DFT results

MgZnO$_{2}$ (P3m1), P3m1 order with 33% unlike pairs by DFT (PBEsol) => V/N 11.9 Å3/atom
In6As2PSb3 (P31m) by SevenNet-l3i5 (machine-learned potential) => V/N 32.5 Å3/atom
CsMnP (P4/nmm), spins alternating (001) planes by DFT (PBEsol) => V/N 29.3 Å3/atom [expt.: CsMnP (P4/nmm): volume = 26.67 Å³/atom (diffraction)]
ZrTiSe4 (I-4m2), +3% uniaxial strain along [100] by PET-MAD-S 1.6 (machine-learned potential) => V/N 24.8 Å3/atom [expt.: unstrained ZrTiSe4 (P2/m): volume = 23.13 Å³/atom (diffraction)]
CuGaO$_{2}$ (R3m), at 1.5 GPa by WC => V/N 11.8 Å3/atom [expt.: CuGaO2 (R-3m) at ambient pressure: volume = 11.32 Å³/atom (diffraction)]
PbFCl-type ZrOS, +0.75% biaxial strain in the (001) plane by DFT-LDA => V/N 13.3 Å3/atom [expt.: unstrained ZrOS (P213): volume = 15.40 Å³/atom (diffraction)]
HgMg$_{5}$Te$_{6}$ (Cm) by r2SCAN meta-GGA => V/N 34.0 Å3/atom
EuRh$_{2}$Sn$_{4}$ (Cmcm) by PBE+U => V/N 22.9 Å3/atom